Rb2AuBr7 (I4/mmm) by M06-SX => theoretical energy gap 2.64 eV
BaTi2SnO6 (P4/mmm) by LDA (remark: doubtful: it includes the strain energy of another functional's geometry) => E_form -3.14 eV per atom
CeAsSb (P4/nmm) by r²SCAN => C44 32.18 GPa, highest Γ-point phonon frequency of the simulation cell 164.7 cm^-1, ν (Hill average) 0.258, v_L (polycrystal) 4.239 km s⁻¹, transverse sound velocity v_t of the polycrystalline aggregate 2.421 km s⁻¹, θ_D from elastic constants 271.7 K
Au3Cu (I4/mmm) by BEEF-vdW => cell volume per atom 17.2 A^3/atom [expt.: Au3Cu (Pm-3m): volume 17.07 Å³/atom (diffraction)]